DFT results

DFT-r2SCAN gives YbGa [Cmcm] a volume of 24.0 Å³/atom. As measured, YbGa (P4/mmm) has a volume of 22.97 Å³/atom (diffraction).

HSE06+D3 gives SrSnS3 [Pnma, no. 62] a calculated band gap of 1.62 eV.

r2SCAN+rVV10 gives Ba4N2HCl [P-3m1] a density of 5.21 g/cm³ and a cohesive energy of 3.97 eV/atom.

DFT-HSE06 gives ZnMo3S4 [P1, no. 1] a calculated band gap of 1.64 eV.

r2SCAN+D4 gives AgCuI2 [I-42d, no. 122] a density of 5.77 g/cm³ and an energy above competing phases of 20 meV/atom.

r2SCAN+rVV10 predicts that Cs2LiAlSb2 [Ibam, no. 72] has a shear modulus of 10.9 GPa and a Young's modulus of 27.7 GPa.

DFT-r2SCAN predicts that LiBaCl3 [Ama2, no. 40] has a net moment of 0.00 μB/atom.

DFT-r2SCAN gives Zr3AlC2 MAX phase [P63/mmc] a net moment of 0.00 μB/atom.

DFT-r2SCAN gives ThV2O6(SeO3) [Pbcm, no. 57] a density of 5.18 g/cm³, an energy above competing phases of 6 meV/atom and a cohesive energy of 5.86 eV/atom.

DFT-PBEsol predicts that ZrNbZn4 [F-43m, no. 216] has a largest atomic moment of 0.26 μB, a magnetisation of 0.07 T, a size of the spin polarisation at Fermi level of 55 % and a lead of parallel spins over the best other order of 8 meV per magnetic atom.

DFT-r2SCAN gives NaLiHg2As2 [P-3m1] a density of 7.08 g/cm³, an energy above competing phases of 61 meV/atom, a cohesive energy of 1.86 eV/atom and a states at Fermi level of 0.04 per eV per atom.

r2SCAN+rVV10 predicts that PbBe2(PO4)2 [P21/c, no. 14] has a net moment of 0.00 μB/atom.